First-principles data

With r²SCAN, we obtain for half-Heusler TiNiSn (space group F-43m) a Poisson's ratio from the Hill-averaged bulk and shear moduli of 0.265, a longitudinal sound speed in the polycrystalline material of 5.735 km s⁻¹, a vt (polycrystal) of 3.242 km s⁻¹ and a Debye temperature (elastic) of 416.0 K. As measured, it has a Poisson's ratio of 0.271 (half-Heusler, polycrystal, hot-pressed) and a Debye temperature of 417 K (calorimetric, low-temperature specific heat).
With rev-vdW-DF2, we obtain for Pt2Zr2Se5Te3 (space group Pm, No. 6) a theoretical density of 7.587 g/cm3, an avg. NN distance rNN of 2.621 Å, an a of 6.242 Å, a b of 3.826 Å, a c lattice constant of 12.41 Å and a cell angle beta (conventional cell) of 94.25 °.
Calculations on SiGe (space group P-4m2, No. 115) (biaxial ε∥ = +1%, (100) plane) with r²SCAN yield an atomic volume of 21.7 A^3/atom.
With PBEsol, we obtain for strontium bismuth oxide (Sr2Bi2O7) (space group C2/m, No. 12) (same cell size and shape as Sr2V2O7) a hole effective mass (harmonic mean over directions) of 0.530 m0.
With r²SCAN, we obtain for zirconium arsenide (Zr3As4) (space group I-43d, No. 220) (-0.8% [001] uniaxial strain) an atomic volume of 19.4 A^3/atom.
Calculations on mercury nitride (HgN3) (space group P2_1/c, No. 14) (external pressure of 1.5 GPa) with optB88-vdW yield a CBM effective mass of 1.52 m0.
Calculations on AgCd5 (space group I4/mcm) with r²SCAN (remark: doubtful: the cell is unstable against strain in DFT) yield an elastic modulus C11 of 54.38 GPa, an elastic modulus C12 of 69.00 GPa, an elastic modulus C13 of 38.22 GPa, an elastic modulus C33 of 132.4 GPa and an elastic modulus C44 of 22.31 GPa.
With HSE06, we obtain for Ba2Sr4TiO8 (space group I4/mmm) a calculated min. direct gap of 3.988 eV and a median photon energy of the optical transitions of 9.887 eV.